compound  space group  system  functional  remark  result  expt.
MgGeS<sub>2</sub>  P4/mmm  -  LDA  -  elastic constant C44 37.27 GPa; Poisson's ratio (Hill average) 0.227; longitudinal speed of sound in a polycrystal 6.311 km/s; transverse speed of sound in a polycrystal 3.753 km/s; elastic Debye temperature 471.6 K  -
MgSiO<sub>3</sub> post-perovskite  -  -3% biaxial strain in the (001) plane  rigid-ion Morse (force field)  -  energy relative to the unstrained cell 21.46 meV/atom; mean in-plane stress, positive in tension -14.00 GPa  -
Sn<sub>2</sub>PtS<sub>6</sub>  -  freestanding sheet  HSEsol  -  ionization potential 7.0 eV  -
2H-BaNiO3  P63/mmc  -1% biaxial strain in the (0001) plane  HSE06  -  volume 13 Å³ per atom  unstrained BaNiO3 (P63/mmc): volume 13.20 Å³/atom (diffraction)
chalcopyrite CuGaSe<sub>2</sub>  I-42d  +0.8% biaxial strain in the (110) plane  SevenNet-0 (machine-learned potential)  -  volume 23 Å³ per atom  unstrained CuGaSe2 (I-42d): volume 21.76 Å³/atom (293 K, diffraction)
Sn<sub>2</sub>PtSe<sub>6</sub>  C2/m  +2% biaxial strain in the (001) plane, other dimensions held  MGGAC  -  calculated smallest direct gap 1.571 eV  -
BaMn<sub>2</sub>F<sub>6</sub>  P-31m  on the lattice of PbMn2F6  HLE17  -  largest spin moment on one atom 4.702 μB  -
La<sub>3</sub>Pt<sub>2</sub>O<sub>7</sub>  I4/mmm  -  PBEsol  -  density of states within about 0.4 eV of the Fermi level 0.143 states/eV per atom  -
Ca<sub>2</sub>ZnSeO<sub>6</sub>  R-3  -  mTASK  -  calculated smallest direct gap 2.784 eV  -
Pd<sub>4</sub>Ag<sub>2</sub>Hg  Immm  -  PBEsol  -  volume 16 Å³ per atom  -
SnZr<sub>2</sub>S<sub>3</sub>Se<sub>3</sub>  R3  -  r2SCAN+D3(BJ)  -  hole mass (harmonic mean over directions) 0.369 m_e; median energy of the optical transitions 3.741 eV  -
Co2Cu7Sn3  Imm2  -  MACE-MPA-0 (machine-learned potential)  without LO-TO splitting  highest zone-center phonon frequency 209 cm⁻¹  -
MgCl2  -  sheet  PBEsol  -  mean electron effective mass 0.39 electron masses  -
BaMgIn<sub>3</sub>  I-4m2  -0.75% uniaxial strain along [100]  SevenNet-0 (machine-learned potential)  -  volume 31 Å³ per atom  -
GdO<sub>2</sub>  Fm-3m  -  HISS  -  volume 14 Å³ per atom  -
BeAsP  Pna2<sub>1</sub>  -  mBEEF  doubtful: it includes the strain energy of another functional's geometry  formation energy -0.3 eV per atom  -